According to LAK, VTaSi2 in Pmmm has a volume of 15 Å³/atom.
At the PET-MAD-S 1.6 (machine-learned potential) level, LiCl in P63mc shows a volume of 20 Å³/atom. When LiCl (Fm-3m) is measured, the volume is 17.00 Å³/atom (diffraction).
According to PBE+D3(BJ), YVN2Br2 in R3m has a volume of 18 Å³/atom.
At the Stillinger-Weber (force field) level, CdHgSe2 in P3m1 shows a volume of 28 Å³/atom.
According to DFT-PBEsol, In3GaO6 in R3 has a volume of 12 Å³/atom.
At the PET-OMat-S (machine-learned potential) level, AuPdSn2 in P-31m shows a volume of 22 Å³/atom.
At the CHGNet 0.3.0+D3(BJ) (machine-learned potential) level, ZnCd3Se4 in I-42m (-1.6% uniaxial strain along [110]) shows a volume of 25 Å³/atom.
At the DFT-r2SCAN level, PdIrSi in P-62m shows a volume of 14 Å³/atom.
At the DFT (LDA) level, SnO in Pmn21 shows a volume of 18 Å³/atom. When SnO (P4/nmm) is measured, the volume is 17.48 Å³/atom (diffraction).
At the DFT-r2SCAN level, RuCo3Si8 in R-3m (pressurized to 5 GPa) shows a volume of 13 Å³/atom.
According to DFT-PBEsol, Ga3AlSb4 in Cm has a volume of 29 Å³/atom.
According to PBE+D3(BJ), TaWSe4 in C2/m (+1% uniaxial strain along [001]) has a volume of 21 Å³/atom.
At the DFT-PBE level, cubic BAs (+1% equibiaxial strain in (001)) shows a volume of 14 Å³/atom. In the lab, unstrained BAs (F-43m) shows a volume of 13.63 Å³/atom (diffraction).
According to LAK, BaPbZr2O6 in Pmm2 (+3% biaxial strain in the (001) plane) has a volume of 16 Å³/atom.
At the DFT-PBE level, TaNbO5 in Pmc21 (+0.75% [010] uniaxial strain) shows a volume of 18 Å³/atom.
According to r²SCAN+D3(BJ)-ATM, LaBiAl2O6 in R32 has a volume of 11 Å³/atom.
According to DFT-PBEsol, ZrTiO4 in Pmma (-1.5% equibiaxial strain in (001)) has a volume of 13 Å³/atom.
According to MACE-MPA-0 (machine-learned potential), MoSnS4 in P-4m2 (remark: doubtful) has a volume of 20 Å³/atom.
According to DFT-PBEsol, Na2LiAs3S6 in P2/m has a volume of 18 Å³/atom.
At the DFT-PBE level, Cr3Au3C in Fd-3m shows a volume of 15 Å³/atom.
According to rev-vdW-DF2, Nb has a volume of 18 Å³/atom. Experimentally, Nb (Im-3m) has a volume of 17.98 Å³/atom (diffraction).
At the DFT-PBE level, CsCl-type CoSi in Pm-3m shows a volume of 11 Å³/atom.
At the DFT-PBEsol level, SnGe7 in Amm2 (+2% uniaxial strain along [100]) shows a volume of 25 Å³/atom.
At the DFT-PBE level, AuCu2Pt in F-43m shows a volume of 15 Å³/atom.
At the PET-MAD-S 1.6+D3(BJ) (machine-learned potential) level, Ba3Sn2As4 in P21/c (+1.2% [001] uniaxial strain) shows a volume of 33 Å³/atom. Experiment gives unstrained Ba3Sn2As4 (P21/c) a volume of 32.65 Å³/atom (diffraction).
According to rigid-ion Morse (force field), Si2GeO6 in C2 (+0.5% [010] uniaxial strain) has a volume of 14 Å³/atom.
At the PET-OMAD-S+D3(BJ) (machine-learned potential) level, InGa3Se3S in P3m1 shows a volume of 23 Å³/atom.
According to DFT-PBEsol, TaNbV2O10 in Pm (+1.2% biaxial strain in the (100) plane) has a volume of 13 Å³/atom.
According to DFT-PBE, Ni3Cu5 in P2/m (+1.5% equibiaxial strain in (010)) has a volume of 12 Å³/atom.
According to PET-MAD-S 1.6 (machine-learned potential), LiYAgP2 in Pmmm (+2% [010] uniaxial strain) has a volume of 18 Å³/atom.
At the DFT-PBE level, ZrNi3C4 in P63/m shows a volume of 9 Å³/atom.
At the revPBE level, BiSH in P4/nmm shows a volume of 17 Å³/atom.